compound; space group; theory; volume per atom [Å³/atom]; expt.
tetragonal ordered Ga0.75Al0.25P; I-42m; r2SCAN; 20.3; -
tetragonal Pt3CaGe; P4mm; r2SCAN; 18.5; -
Fe5Co6Al; P-3m1; r2SCAN; 11.4; -
TlInS2-III; P63/mmc; r2SCAN+rVV10; 23.7; volume = 23.43 Å³/atom (diffraction)